In2AlN3 in P3m1, Ga substituting for Al (site 2 of 2), 1 in 6 by r2SCAN meta-GGA → lattice constant a 3.402 Å, lattice constant c 16.65 Å, mean distance from the doped site to its 4 nearest neighbours 2.054 Å, change in volume per atom 0.444 %
PdIrSi2 in Pmn2_1 by GGA-PBE → density of states within about 0.4 eV of the Fermi level 0.199 states/eV per atom
Sn3Pt2 in P6_3/mmc by r2SCAN meta-GGA → volume 21.6 Å³ per atom [experiment: volume 21.08 Å³/atom (diffraction)]
Ta2HfO6 in I4/mmm, (100) surface plane, 7.1-Å-thick slab by GGA-PBEsol (remark: doubtful) → density of states within about 0.2 eV of the Fermi level 0.170 states/eV per atom
scrutinyite-type SnO2, neutral Va_Sn, 48-atom simulation cell, O-rich chemical potentials by GGA-PBEsol → formation energy 7.25 eV
moganite (SiO2), (001) surface plane, 13.7-Å-thick slab by PBE0@PBE → ionization potential 8.50 eV [experiment: SiO2 (amorphous): ionisation energy 9.4 eV]
AlGa2P3 in Imm2 by GGA-PBEsol → volume 20.2 Å³ per atom
Ti2CGe MAX phase in P63/mmc, Si substituting for C, 25% Si by rev-vdW-DF2 → density of states within about 0.4 eV of the Fermi level 0.553 states/eV per atom
Ge5SiN8 in Pm, Bi_Ge (site 1 of 5), 1 out of 10 by GGA-PBEsol → lattice constant a 7.998 Å, lattice constant b 3.108 Å, lattice constant c 8.211 Å, mean distance from the doped site to its 4 nearest neighbours 2.133 Å, change in volume per atom 4.279 %
Cd3Nb in Pm-3m, (111) surface plane, 12.2-Å-thick slab by GGA-PBE (remark: doubtful: it includes the strain energy of another functional's geometry) → surface energy 1.29 J/m²
YGaO3 in R-3c by MACE-MPA-0 (machine-learned potential) → formation energy -2.79 eV per atom
MoAlNb in P3m1, (11-20) surface plane, 4.5-Å-thick slab by GGA-PBEsol → surface energy 2.36 J/m²
Sr2PH in P3m1 by GGA-PBE → calculated band gap 1.59 eV
Mg3ZnCd2Te6 in Cm by WC → formation energy -0.56 eV per atom
WMoSeS3 in P3m1 by PBE0@PBE → calculated band gap 1.86 eV
Cd4Se3S in P-43m, neutral S vacancy, 32-atom cell, from the pure elements by RPBE (remark: doubtful: it includes the strain energy of another functional's geometry) → formation energy 2.95 eV
modderite (CoAs) by GGA-PBE → lattice constant a 5.260 Å, lattice constant b 3.499 Å, lattice constant c 5.854 Å [experiment: a = 5.286, b = 3.488, c = 5.867 Å (diffraction, on the paper's own axes)]
wurtzite AlN, (10-10) surface plane, 10.8-Å-thick slab by GGA-PBEsol → ionization potential 5.72 eV [experiment: AlN (P63mc): ionisation energy 9.5 eV (air-exposed epitaxial film, unchanged after sputter and anneal, synchrotron ARUPS)]
alpha-AlLiO2 by TPSS → calculated smallest direct gap 6.365 eV
NiRuGe4 in R-3m, (11-20) surface plane, 8.1-Å-thick slab by GGA-PBEsol → mean distance to the nearest neighbour 2.432 Å, distance between the film's outermost nuclei 6.175 Å, shortest distance between two atoms 2.377 Å
Si3Ge2Sn in P3m1, Ga substituting for Si (next to 1 Ge and 3 Si), 1 in 12 by GGA-PBEsol → lattice constant a 4.030 Å, lattice constant c 9.946 Å, mean distance from the doped site to its 4 nearest neighbours 2.442 Å, change in volume per atom 0.338 %
Ni4GeSi in Pmn21, neutral Ni vacancy (site 2 of 4), 24-atom cell by GGA-PBEsol → mean outward shift of the defect site's first shell of neighbours -0.019 Å, largest shift of a host atom 0.113 Å
Rh2BaAsP in I4mm, neutral Va_Ba, 25-atom cell, μi = μi(pure element) by SevenNet-l3i5 (machine-learned potential) → formation energy 1.66 eV
In2Hg5Te8 in I-4m2, Ga_Hg (site 1 of 2), 1 out of 10 by GGA-PBE (remark: doubtful: it includes the strain energy of another functional's geometry) → substitution energy -0.03 eV
PtPdSi2 in P21/m by GGA-PBE → lattice constant a 5.617 Å, lattice constant b 3.586 Å, lattice constant c 6.046 Å, density 9.754 g/cm³, mean distance to the nearest neighbour 2.445 Å, β of the conventional cell 90.15 °
c-BAs, (110) surface plane, 6.8-Å-thick slab by GGA-PBEsol → surface energy 1.68 J/m²
Ba2Te3 in I4_1md, (110) surface plane, 4.7-Å-thick slab by HSE06 hybrid DFT → calculated band gap 1.97 eV
NaSbO2 in C2/c, neutral Va_O, cell size N_atoms = 32 by DFT-LDA → calculated widest gap near the Fermi level 0.734 eV, calculated gap between filled and empty levels 0.734 eV
MgZnSn2O6 in R3 by mBJ → hole mass (harmonic mean over directions) 2.507 m_e
Ir2P, (111)-oriented slab, thickness of about 10 Å, with substitution of the outermost Ir by Ru by GGA-PBE → work function 4.60 eV
rocksalt NaF in Fm-3m, Li_Na, 1 out of 16 by PBEsol+D3(BJ) → substitution energy -0.13 eV
Zn2HgTe3 in P3m1, (11-20) surface plane, 8.8-Å-thick slab by HSE06@PBE → ionization potential 5.54 eV